Computed values

SrZn2Ge2 (I4/mmm, #139) (biaxially strained by -1% in the (001) plane) was studied in SevenNet-0 (machine-learned potential), where its average volume per atom equals 20.9 A^3/atom. Pb3STe2 (P-3m1, #164) was studied in PBE, where its average volume per atom equals 32.4 A^3/atom. SnGeO4 (Cmmm, #65) (uniaxial strain ε = +3% along [001]) was studied in PET-MAD-S 1.6 (machine-learned potential), where its average volume per atom equals 10.8 A^3/atom. Experiment gives Sb (P63/mmc) a volume of 25.11 Å³/atom (diffraction). Sb (P6_3/mmc, #194) was studied in r2SCAN (remark: doubtful), where its average volume per atom equals 27.1 A^3/atom.